r²SCAN+rVV10 predicts that the (101) surface of SrInBi (Pnma) has an E_vac − EF of 3.3 eV.
r²SCAN predicts that perovskite YbCoO₃ has a mass per unit volume of 9.27 g/cc, an energy above the convex hull of competing phases of 14 meV/atom and a cohesive energy Ec of 5.44 eV/atom.
HSE06, as a correction to r²SCAN+rVV10 gives a (010) slab of AgZnInTe₃ (Cm) an IP (HSE06, most stable facet) of 5.16 eV and an electron affinity (EA) from the HSE06 hybrid functional of 4.02 eV.
r²SCAN predicts that a (102̄) slab of K₂Cd₂O₃ (P2₁/c) has an E_surf of 0.5 J m-2.
r²SCAN gives a (001) slab of Sr₂Nb₅O₉ (P4/mmm) (remark: on the Sr side of (001), nearest to Sr) an Ea(H₂(g) dissociative adsorption, r2SCAN) of 0.107 eV and a H₂ dissociation TS energy (r2SCAN) of 0.11 eV.
r²SCAN predicts that a (112̄0) slab of Y₃Pd₄ (R3̄) has an E_surf of 1.3 J m-2.
r²SCAN+rVV10 gives a neutral Ge vacancy in Ge5TeSe4 (R3m) (Ge-rich) a defect formation energy of -0.4 eV.
the study of a defect (r²SCAN, against HSE06's band edges, with one trapped carrier's self-interaction removed) predicts that zinc substituting for scandium in Sc₂O₃ (R3̄c) has a formation energy of the defect with the Fermi level at mid-gap, under growth conditions that favour it of 0.13 eV.
r²SCAN predicts that AlAsO₃ (Pnma) has an atomic volume of 10 Å3/atom.
G₀W₀@r²SCAN gives BaS₃ (P4̄2₁m) a calculated G₀W₀ gap of 3.03 eV. Experiment gives BaS3 (P-421m) a band gap of 2.6 eV (film, 295 K, optical transmission).
r²SCAN gives La3B2N3 (P2/m) a calculated bandgap energy of 0.0 eV.
r²SCAN gives CoRuO₄ (Cmmm) a formation energy per atom of -1.2 eV/atom.
r²SCAN+rVV10 predicts that NbMoSe₄ (P6̄m2) has a formation energy per atom of -0.9 eV/atom.
r²SCAN gives the (111) surface of PrSn3 (Pm-3m) a r2SCAN energy change on adsorption of H₂O without dissociation of -0.71 eV.
r²SCAN predicts that Zr2CdN (P63/mmc) has a modulus of rigidity of 77 GPa and a modulus of elasticity in tension of 193 GPa.
r²SCAN predicts that a (111) slab of MgVO₃ (Cmcm) (remark: on (111), O next to V, H to O) has a dissociative adsorption energy of H₂O (adjacent fragments) with the functional used in this run of -1.33 eV.
r²SCANh gives TiSn7O16 (Immm) (no spin) a mass per unit volume of 6.68 g/cc.
r²SCAN+rVV10 predicts that a (100) slab of chalcopyrite LiInTe₂ (remark: perhaps lowered by a distortion) has an E_surf of 0.5 J m-2.
r²SCAN gives a (021) slab of Hf₂ZrN (Cmmm) an E_surf of 2.2 J m-2.
r²SCAN predicts that Li5YS4 (P2/m) (elements: metals) has a minimum site-exchange energy of two unlike atoms of 0.13 eV.
r²SCAN predicts that ilmenite-type MgSnO3 (R-3) has a formation energy per atom of -2.3 eV/atom.
r²SCAN predicts that t-HfO₂ has an atomic volume of 11 Å3/atom. Measurements on HfO2 (P21/c) find a volume of 11.53 Å³/atom (diffraction).
r²SCAN predicts that the (0001) surface of Li3Ga7 (R-3m) has an E_vac − EF of 4.3 eV.
r²SCAN gives MgPd₁₄Sn (P4/mmm) a magnetic moment per atom of 0.0 μB per atom.